First-principles data

We ran LDA on In2PSb (space group P3m1) (P = 3 GPa) and found that its lowest optical phonon at the zone centre (negative if imaginary) is 26.72 cm⁻¹.
In the lab, Al0.5In0.5N (alloy, wurtzite, P63mc) shows an optical gap of 2.56 eV (film, sputtered on sapphire, degenerate n-type 10^20-10^21 cm-3, Burstein-Moss shifted). We ran HSE06@PBE on InAlN2 (space group P3m1) (+1.5% uniaxial strain along [1-100]) and found that its calculated band gap is 2.0 eV.
We ran PBE+D3 on the lanthanum silver copper silicide La2AgCuSi2 (space group P-6m2) (+1.6% strain along the [0001] axis, no transverse cell relaxation) and found that its density of states within about 0.2 eV of the Fermi level is 0.664 states/eV per atom, its energy relative to the unstrained cell is 1.929 meV/atom and its uniaxial stress, positive in tension is 1.519 GPa.
As measured, unstrained FeS2 (Pnnm) has a highest zone-centre phonon of 455 cm⁻¹ (Raman scattering). When orthorhombic iron disulfide ((001) in-plane biaxial strain of +1%) is calculated with LDA (remark: without LO-TO splitting), the highest zone-center phonon is 481 cm⁻¹.
We ran RPBE on K2TaNbO6 (space group P4/mmm) and found that its formation energy is -2.4 eV per atom.
We ran GGA-PBEsol on Tl2Ge2Br3I3 (space group Cm) and found that its volume is 37 Å³ per atom.
When the aluminum indium gallium nitride AlIn2Ga3N6 (space group Cm) is calculated with LDA, the hole mass (harmonic mean over directions) is 0.388 m_e.
We ran r2SCAN+rVV10 on MoTe4Br (space group P-1) (at 2 GPa) and found that its electron effective mass is 0.37 electron masses.